First-principles data

crystal & space group & case & functional & remark & result & measured \\
\hline
PbSiSn$_{2}$ & Pmm2, orthorhombic & (001) plane strained biaxially by +0.75% & DFT-LDA & doubtful & density of states within about 0.2 eV of the Fermi energy 0.057 states/eV per atom & - \\
NdS & Fm-3m & -1.2% uniaxial strain along [001] & PBEsol+U & doubtful: the cell isn't fully relaxed & magnetization M 1.9 μB per atom & - \\
Fe$_{3}$O$_{7}$Sb & R3m, rhombohedral & - & DFT (PBE) & - & magnetization M 1.3 μB per atom & - \\
ZrSn3C4 & Pm & at 3 GPa & r2SCAN+rVV10 & - & theoretical band gap 0.0 eV & - \\
Na$_{2}$NbO$_{6}$Ta & Pmm2, orthorhombic & - & MACE-MPA-0 (machine-learned potential) & without LO-TO splitting & highest phonon wavenumber at q = 0 (without LO–TO splitting) 879 cm^-1 & - \\
NbNi9Al2 & P4/mmm & -0.75% uniaxial strain along [100] & DFT (PBEsol) & - & E(ε) − E(0) 0.428 meV atom⁻¹; applied uniaxial stress (σ > 0 for tension) -1.341 GPa & - \\
AlGaN$_{2}$ & P3m1, trigonal & P3m1 ordering, 33% unlike pairs & PET-OMAD-S (machine-learned potential) & - & V/N 11 Å^3/atom & - \\
B$_{2}$C$_{2}$NiSc$_{3}$ & C2/m, monoclinic & - & DFT (PBE) & - & largest single-site spin moment (m$_{max}$) 0.000 μB & - \\
alpha-magnesium sulfate & - & - & PET-MAD-S 1.6 (machine-learned potential) & - & V/N 11 Å^3/atom & volume 11.03 Å³/atom (300 K, diffraction) \\
bismuth ferrite (BiFeO$_{3}$) & R3m, rhombohedral & external pressure of 12 GPa & DFT (PBEsol) & doubtful & magnetization M 0.5 μB per atom & BiFeO3 (perovskite): saturation moment per atom 0.01 μB (in a saturating field, 5 K, weak ferromagnetism of canted antiferromagnet, epitaxial film, SQUID magnetometry) \\
O$_{6}$Sr$_{2}$TiZr & Amm2, orthorhombic & external pressure of 6 GPa & LDA+U & doubtful & electron band mass 1.74 m_e & - \\
As$_{8}$Ge$_{3}$K$_{4}$Na$_{4}$Si & C2, monoclinic & (001) plane strained biaxially by -3.6% & PBEsol+D3 & - & electron band mass 1.04 m_e & - \\
In2GaYN4 & Pm & at 6 GPa & DFT-LDA & - & directionally averaged hole effective mass (harmonic mean) 1.776 m_e & - \\
PbZnSeTe & Fmmm & at 2 GPa & DFT (PBEsol) & - & unit-cell edge length a 7.357 Å; lattice parameter b 8.928 Å; c 11.83 Å; crystal density 8.191 g/cc; average nearest-neighbor distance 2.856 Å; minimum first-shell distance around Pb 2.812 Å & - \\
C$_{5}$Si$_{4}$Ti & R3m, rhombohedral & - & GFN1-xTB (tight binding) & - & lowest optical phonon frequency at Γ (imaginary shown as negative) 101.7 cm^-1 & - \\
CCrNRu & P6$_{3}$mc, hexagonal & external pressure of 7.5 GPa & r2SCAN meta-GGA & - & V/N 9 Å^3/atom & - \\
Ba$_{3}$GeO$_{5}$ & I4/mcm, tetragonal & (001) plane strained biaxially by +1% & rigid-ion Morse (force field) & - & E(ε) − E(0) 0.914 meV atom⁻¹; mean biaxial stress (tension positive) 0.820 GPa & - \\
Ti2NbVS8 & Pmmm & - & DFT (PBE) & - & density of states within about 0.4 eV of the Fermi energy 0.474 states/eV per atom; spin polarization near the Fermi level 31.29 %; largest single-site spin moment (m$_{max}$) 0.852 μB & - \\
Ag$_{4}$CaGe$_{4}$La & C2/m, monoclinic & - & DFT (PBE) & - & density of states within about 0.2 eV of the Fermi energy 0.315 states/eV per atom & - \\
AlBiLaO$_{6}$Sc & P4$_{2}$/m, tetragonal & - & DFT (PBEsol) & - & directionally averaged hole effective mass (harmonic mean) 0.636 m_e; total-energy difference E − E(ordered I$\bar{4}$) 0.728 meV atom⁻¹ & - \\
AuInLa & P$\bar{6}$2m, hexagonal & - & DFT (PBEsol) & - & density of states within about 0.2 eV of the Fermi energy 0.500 states/eV per atom & - \\
B2 cobalt aluminide & Pm$\bar{3}$m, cubic & - & DFT (PBEsol) & - & V/N 11 Å^3/atom & - \\
MgNbC2 & P4/mmm & - & r2SCAN meta-GGA & - & lowest optical phonon frequency at Γ (imaginary shown as negative) -129.3 cm^-1 & - \\
S$_{3}$TeV$_{2}$ & Imm2, orthorhombic & - & DFT-LDA & - & density of states within about 0.4 eV of the Fermi energy 0.759 states/eV per atom; largest single-site spin moment (m$_{max}$) 0.001 μB & - \\
zinc blende gallium nitride & - & - & PBE+D3 & - & theoretical band gap 1.6 eV & band gap 3.24 eV (zincblende, 300 K, direct) \\
Ag$_{4}$COTe$_{6}$ & P$\bar{6}$2m, hexagonal & with the lattice vectors of Li$_{4}$CTe$_{6}$O & DFT (PBE) & - & density of states within about 0.4 eV of the Fermi energy 0.455 states/eV per atom & - \\
AlGa$_{5}$N$_{6}$ & Cm, monoclinic & -1.2% uniaxial strain parallel to [010] & DFT-LDA & - & electron band mass 0.19 m_e & - \\
O$_{7}$TeZr$_{4}$ & Pmm2, orthorhombic & - & MACE-MPA-0 (machine-learned potential) & doubtful: it relaxed to a cell whose proportions differ from the given one's by over 8% & lowest optical phonon frequency at Γ (imaginary shown as negative) -143.6 cm^-1 & - \\
NbTe2 & - & sheet & DFT (PBE) & - & density of states within about 0.2 eV of the Fermi energy 1.033 states/eV per atom; average in-plane Young's modulus Y$_{2D}$ 53.57 N/m & - \\
AlN$_{4}$Sc$_{3}$ & Cmmm, orthorhombic & - & r2SCAN meta-GGA & doubtful: it includes the strain energy of another functional's geometry & ΔH$_{f}$ -1.9 eV atom⁻¹ & - \\
Pb2BiTaO6 & R-3 & - & DFT (PBE) & - & ΔH$_{f}$ -1.8 eV atom⁻¹ & - \\
RuPtCu2Al8 & C2 & - & SevenNet-l3i5 (machine-learned potential) & - & V/N 15 Å^3/atom & - \\